Formula; Symmetry; Case; lab value; Method; Remark; Result
GaTeCl(010) surface; Pnnm, #58; -; -; vdW-DF-cx; -; surface energy 0.14 J/m²
Li2HfCl6; P-31m, #162; -; -; r2SCAN+rVV10; -; net moment 0.00 μB per atom
RbTa2PS2; P63/mmc; -; -; r2SCAN+rVV10; -; volume 18.9 Å³ per atom
KPb2(CO3)2F; P63/mmc; -; -; HSE06+D3; -; energy of formation -1.69 eV per atom
Mg2CuIn; P4/mmm, #123; -; -; r2SCAN meta-GGA; -; volume 18.8 Å³ per atom
ScOF(0001) surface; R-3m, #166; -; -; r2SCAN+rVV10; -; ionization potential 7.84 eV
H3C–Si(O)(O)–CH2–Si–OH dimer under +0.5% strain; -; -; -; GGA-PBE; -; "strain and crowding energy 0.94 eV per dimer; ionisation energy 3.73 eV"
Pt2GeTe; P3m1; -; -; r2SCAN meta-GGA; -; "density 11.61 g/cm³; energy above competing phases 190 meV/atom; cohesive energy 4.64 eV/atom; states at Fermi level 0.45 per eV per atom"
Ba2Bi3(011) surface; Immm, #71; -; -; GGA-PBE; -; work function 3.14 eV
PdPtIn(001) surface; C2/m, #12; -; -; r2SCAN meta-GGA; -; work function 4.38 eV
C center in Al24Ga12N36; -; -; -; VASP (PBE+U); -; "level above the valence edge 1.521 eV; log10 of the hole capture coefficient -9.58 cm³/s; DLTS peak temperature 766 K; radiative electron capture coefficient 0.500 10⁻¹³ cm³/s"
TlBiF8; Cmmm, #65; -; -; r2SCAN meta-GGA; -; "density-of-states mass of the electrons 1.31 mₑ; electron mass in the lightest direction 1.05 mₑ; electron mass in the heaviest direction 1.53 mₑ; electrons' distance to the next band at their edge 3.20 eV; density-of-states mass of the holes 8.59 mₑ; hole mass in the lightest direction 2.68 mₑ"
ordered Ga1.5Al0.5O3; R3, #146; start: r²SCAN; Ga1.5Al0.5O3 (alloy, monoclinic beta, C2/m): band gap = 5.15 eV (film, XPS energy loss onset); G0W0@r2SCAN; -; "least direct gap by G0W0 from r2SCAN 6.21 eV; excess of the least direct gap over the band gap by G0W0 from r2SCAN 0.20 eV"
Th2Ni; I4/mcm, #140; -; -; GGA-PBE; -; "density 11.70 g/cm³; energy above competing phases 45 meV/atom; cohesive energy 6.04 eV/atom; states at Fermi level 1.07 per eV per atom"
CaYCuCl6(001) surface; C2, #5; -; -; r2SCAN+rVV10; -; surface energy 0.08 J/m²
10 nm thick TiN with Mg-decorated Σ5(210) grain boundaries; -; -; -; VASP (PBEsol), unrelaxed; -; boundary energy 2.06 J/m²
Cu3Pd/Ru(0001) at +0.8% strain, 90 °C; -; -; -; VASP (RPBE); -; "lowest exchange energy with the second layer 1.42 eV; CO adsorption energy -1.05 eV; M-CO stretch of atop CO 409 cm⁻¹; C-O stretch of atop CO 2056 cm⁻¹"
BiBO3; R-3c, #167; -; BiBO3 (P21/c): volume = 13.07 Å³/atom (diffraction); r2SCAN meta-GGA; -; volume 13.0 Å³ per atom
ordered Mg0.5Hg0.5O; R-3m, #166; -; -; r2SCAN meta-GGA; -; "density 8.00 g/cm³; energy above competing phases -2 meV/atom; cohesive energy 3.65 eV/atom"
AuScS2; P63/mmc; -; -; r2SCAN+rVV10; -; volume 22.4 Å³ per atom
LiAlSi; F-43m; -; -; r2SCAN meta-GGA; -; energy of formation -0.25 eV per atom
CuI with Li impurities at 10^16.5 cm⁻³, grown at 200 °C under conditions corresponding to 0.7 on a scale from anion-poor (0) to anion-rich (1); -; -; -; HSE (33% exact exchange) defect energies in mass action; -; "log10 of the holes per cm³ 19.54; supersaturation -0.350 eV"
Sr2MnSbO6; I4/m; -; -; r2SCAN+U; -; "largest atomic moment 3.34 μB; magnetisation 0.37 T; lead of parallel spins over the best other order 8 meV per magnetic atom"
B20 RhSi; -; -; formation enthalpy = -122.17 kJ/mol; r2SCAN meta-GGA; -; energy of formation -0.81 eV per atom
HfO2 with a three-coordinate oxygen atom neighboring tin and niobium at chemical potential Δμ(O) = −3 eV; -; -; -; VASP (PBEsol, Makov-Payne); Fermi level 2 eV below the conduction edge; formation energy -0.0938 eV
CaAc3H11; R3m, #160; -; -; r2SCAN meta-GGA; -; net moment 0.00 μB per atom
delafossite CuTaN2(01-12) surface; -; -; -; r2SCAN+rVV10; -; surface energy 1.12 J/m²
BaPuN2; R-3m, #166; -; -; r2SCAN meta-GGA; -; volume 17.9 Å³ per atom
Gd2Ni2Al; Immm, #71; -; -; r2SCAN meta-GGA; -; volume 18.9 Å³ per atom
Mg2Zn11; Pm-3, #200; -; volume = 16.04 Å³/atom (diffraction); r2SCAN meta-GGA; -; volume 15.2 Å³ per atom
Zr4Si3Te5; P-42m, #111; -; -; r2SCAN+D4; -; "density 6.26 g/cm³; states at Fermi level 0.239 per eV per atom"
CdGa2Se2S2; P21, #4; -; -; HSE06+D3; -; energy of formation -0.77 eV per atom